Calculated properties

With r2SCAN, we obtain for neutral gallium on the phosphorus site (Ga_P) in InGaP2 in R-3m (supercell of 28 atoms) a density of electronic states g(E) within roughly 0.4 eV on either side of the Fermi level of 0.275 states/eV per atom.

With r2SCAN, we obtain for a neutral Te-on-Ag antisite in KAgTe in P4/nmm (24-atom cell) (remark: doubtful) a cell spin magnetic moment of 0.333 μB and a maximum local spin moment of 0.070 μB.

With vdW-DF-cx, we obtain for the (010) face of V2TaMoC4 in C2/m (slab thickness = 7.5 Å) a density of electronic states g(E) within roughly 0.2 eV on either side of the Fermi level of 0.584 states/eV per atom.

Calculations on a neutral oxygen vacancy (V_O) in PbSb2O6-type SrSb2O6 in P-31m (27-atom host supercell, chemical potentials taken from the elemental phases) with MACE-MPA-0 (machine-learned potential) yield an E_form of 4.29 eV.

With PBE, we obtain for the (010) face of alpha-Ga (slab thickness = 3.9 Å) a work function Φ of 4.04 eV. In the lab, Ga (Cmce) shows a work function of 4.35 eV (polycrystal, 273 K, photoemission).

Calculations on InGa2B2P5 in I-4m2 with PBEsol (remark: without LO-TO splitting) yield a highest-frequency Γ mode without LO–TO splitting of 645 cm-1.

With PBEsol+D3, we obtain for the (100) face of Ag2AlGaAs2I2 in C2 (slab thickness = 15.3 Å) an electron affinity χ of 4.19 eV.

With PET-OMat-S (machine-learned potential), we obtain for InGaAsSb in P3m1 an atomic volume of 30.2 Å3/atom.

With PBE, we obtain for ScCd3 in P63/mmc a density of electronic states g(E) within roughly 0.4 eV on either side of the Fermi level of 0.572 states/eV per atom.

With r2SCAN, we obtain for the (001) face of Pd4Se in P-421c (slab thickness = 5.6 Å) a surface energy γ of 1.09 J m⁻².

Calculations on a neutral sodium vacancy (V_Na) in monoclinic NaOH (24-atom host supercell, chemical potentials taken from the elemental phases) with TPSS (remark: doubtful: it includes the strain energy of another functional's geometry) yield an E_form of 3.78 eV.

With PBE, we obtain for M'-YTaO4 in P2/c a calculated minimum vertical band gap of 4.384 eV. In the lab, YTaO4 (C2/c) shows an optical gap of 5.0 eV (single crystal, absorption edge from Tauc plots of polarized transmittance).